crystal & space group & case & functional & remark & result & measured \\
\hline
Ag$_{3}$AsS$_{4}$ & I$\bar{4}$2m & - & DD-r2SCANH & - & theoretical minimum direct energy gap 1.556 eV & - \\
cristobalite-like GeSe$_{2}$ & I$\bar{4}$2d & - & PBEsol & - & V/N 27 Å^3/atom & - \\
Co8N & Fm-3m & +4.5% shear strain between [001] and [110] & r2SCAN & without LO-TO splitting & highest Γ-point phonon frequency 524 cm⁻¹ & - \\
Ca$_{2}$Cu$_{3}$Ga & Cm & - & r2SCAN & - & formation energy -0.2 eV/atom & - \\
Cs2Ba2BiSb & P-4m2 & - & r2SCAN+D3(BJ)-ATM & - & formation energy -0.8 eV/atom & - \\
cubic Na3Sb & Fm-3m & +0.75% biaxial strain in the (001) plane & HSE06 & - & theoretical band gap 1.1 eV & Na3Sb (hexagonal, Na3As type, P63/mmc): band gap 1.1 eV (n-type) \\
Al$_{4}$PN$_{3}$ & Pm$\bar{3}$m & - & AFQMC & - & V/N 10 Å^3/atom & - \\
YPd$_{2}$Al & P6$_{3}$/mmc & [11$\bar{2}$0]–[1$\bar{1}$00] shear strain: +2.25% & PET-OMAD-S (machine-learned potential) & - & lowest optical-branch frequency at the BZ center (negative for an imaginary mode) 77.43 cm⁻¹ & - \\
CsBeAs & C2/m & - & TASK & doubtful & hole effective mass (harmonic mean over directions) 0.422 m_0 & - \\
Nb$_{2}$Ni & Fmmm & - & r2SCAN & - & N(E) within ~0.4 eV of E$_{F}$ 0.834 states/eV per atom; highest Γ-point phonon frequency of the simulation cell 257.8 cm⁻¹ & - \\
MgLa$_{4}$Cu & P4/mmm & - & PBEsol & - & single-crystal elastic constant C44 23.86 GPa; intraband plasma frequency ω$_{p}$ (isotropic average) 4.010 eV; Drude ħω_p (ab-plane component) 4.254 eV; c-axis unscreened plasma energy 3.470 eV; directionally averaged resistivity–mean free path product 12.65 10⁻¹⁶ Ω m²; in-plane ρλ product 11.68 10⁻¹⁶ Ω m² & - \\
AlIn$_{3}$S$_{6}$ & Cm & - & r2SCAN & doubtful & hole effective mass (harmonic mean over directions) 0.822 m_0 & - \\
WC-type MoC & - & +1% (10$\bar{1}$0) biaxial strain & HSE06 & - & V/N 10 Å^3/atom & - \\
MnCo$_{4}$Ga$_{3}$ & R$\bar{3}$m & - & SevenNet-0 (machine-learned potential) & - & formation energy -0.3 eV/atom & - \\
YAP (YAlO$_{3}$) & - & under an applied pressure of 6 GPa & r2SCAN & - & V/N 10 Å^3/atom & YAlO3 (P63/mmc) at ambient pressure: volume 12.34 Å³/atom (diffraction) \\
HfZrPt$_{2}$Ga$_{4}$ & Amm2 & under an applied pressure of 8 GPa & r2SCAN & - & lattice constant a 6.278 Å; cell parameter along the b axis 4.183 Å; lattice constant c 9.702 Å; calculated density 12.24 g/cm^3; mean nearest-neighbour distance 2.555 Å; shortest bond length from Zr to its first coordination sphere 2.779 Å & - \\
Hf3TaRh2 & P4/mmm & - & rev-vdW-DF2 & - & V/N 18 Å^3/atom & - \\
Sr$_{2}$GaSi$_{3}$ & Pmm2 & - & HSE06 & - & V/N 23 Å^3/atom & - \\
Hf4ZrTiSn2 & I4/mmm & - & PBEsol & - & V/N 20 Å^3/atom & - \\
Y$_{2}$Sc$_{2}$InN$_{5}$ & Immm & - & PBEsol & - & formation energy -1.5 eV/atom & - \\
WFeIrRh & I$\bar{4}$m2 & - & PET-OMat-S (machine-learned potential) & - & lowest optical-branch frequency at the BZ center (negative for an imaginary mode) 127.3 cm⁻¹ & - \\
Y3Bi5O4 & C2 & on the lattice of Y3Sc5O4 & r2SCAN & without LO-TO splitting & highest Γ-point phonon frequency 575 cm⁻¹ & - \\
Al$_{3}$PAs$_{2}$ & P3m1 & - & r2SCAN-L & - & formation energy -0.6 eV/atom & - \\
Tl$_{2}$PbICl$_{3}$ & Cm & - & r2SCAN & doubtful: it relaxed to a cell whose proportions differ from the given one's by over 8% & formation energy -1.1 eV/atom & - \\
TaVSe5 & P-1 & - & PET-MAD-S 1.6 (machine-learned potential) & without LO-TO splitting & highest Γ-point phonon frequency 293 cm⁻¹ & - \\
ZrTi$_{2}$Al$_{4}$ & I4/mmm & - & HSE06 & - & bulk modulus B$_{0}$ 119 GPa & - \\
HgSiN$_{2}$ & I$\bar{4}$2d & in the CdSiN$_{2}$ lattice & LDA & - & theoretical band gap 0.8 eV & - \\
NbTa2Mo & Fm-3m & - & PBEsol & doubtful: two programs disagree under PBEsol & λ 0.655 & - \\
Cs$_{3}$Cu$_{3}$As$_{2}$ & R$\bar{3}$m & - & r2SCAN & - & calculated density 5.033 g/cm^3; mean nearest-neighbour distance 2.871 Å; lattice constant a 6.330 Å; lattice constant c 21.09 Å; average distance from Cs to its 14 nearest neighbors 3.844 Å & - \\
Ba3Ga2WO9 & P-3m1 & - & PBEsol & - & single-crystal elastic constant C33 300.8 GPa; single-crystal elastic constant C44 59.71 GPa; ν (Hill average) 0.300; polycrystalline longitudinal sound velocity 5.618 km s⁻¹; v$_{t}$ (polycrystal) 3.000 km s⁻¹; Θ$_{D}$ (elastic) 427.2 K & - \\
GdPdSb & F$\bar{4}$3m & - & r2SCAN & without LO-TO splitting & highest Γ-point phonon frequency 144 cm⁻¹ & - \\
Cs$_{2}$CaCd$_{2}$Se$_{4}$ & C2/m & -2% (010) biaxial strain & DD-r2SCANH & - & theoretical minimum direct energy gap 3.127 eV & - \\